Computed values

- zinc monoselenide [P4/nmm], under biaxial strain of -3% in the (001) plane: r²SCAN+D3(BJ) atomic volume 22 Å^3/atom; vs experimental value: unstrained ZnSe (F-43m): volume = 22.76 Å³/atom (diffraction)
- Zn5CaO6 [R3]: DFT (PBEsol) (remark: without LO-TO splitting) ω_max(Γ) 579 cm-1
- AgHgAsTe3 [Cc]: DFT (PBEsol) atomic volume 28 Å^3/atom
- Ga3AsSb2 [Imm2], [010] axis strained uniaxially by +0.5%: DFT (PBE) atomic volume 28 Å^3/atom
- Sn2Au3Cu3 [P-6m2], under biaxial strain of +1.6% in the (10-10) plane: MACE-MPA-0 (machine-learned potential) atomic volume 18 Å^3/atom
- PdPtSi [F-43m], under biaxial strain of -1.5% in the (001) plane: DFT (PBEsol) density ρ 12.05 g/cm3, mean nearest-neighbour (NN) spacing 2.453 Å, shortest bond length from Pd to its first coordination sphere 2.453 Å, maximum distance from Pd to its first-shell neighbors 2.453 Å, lattice strain Δd/d0 of the (001) planes 3.030 %
- Nb4C3Si MAX phase, shear strain of +2.4% between the [0001] and [1-100] directions: DFT (PBEsol) mean nearest-neighbour (NN) spacing 2.235 Å, shortest bond length from C to its first coordination sphere 2.148 Å, maximum distance from C to its first-shell neighbors 2.267 Å
- W2TiHfSi4 [Pm]: DFT (PBEsol) calculated band gap 0.0 eV
- Al2AsSb [P-4m2], +3% biaxial strain in the (001) plane: revPBE direction-averaged hole mass mh (harmonic mean) 0.141 m_0, strain-induced change in total energy 13.11 meV/atom, mean biaxial stress (tension positive) 2.480 GPa
- Al2InSb3 [P3m1], at 1.5 GPa: DFT (PBEsol) direction-averaged hole mass mh (harmonic mean) 0.132 m_0
- TaPb2ScO6 [Amm2], under biaxial strain of +3.6% in the (010) plane: rev-vdW-DF2 calculated minimum direct band gap 3.043 eV
- MnTiBa2O6 [P4/mmm]: BLYP (remark: not the ground state) N(EF) 0.097 states/eV per atom, DOS spin polarization near EF 99.98 %, largest local spin magnetic moment μ_spin 2.587 Bohr magnetons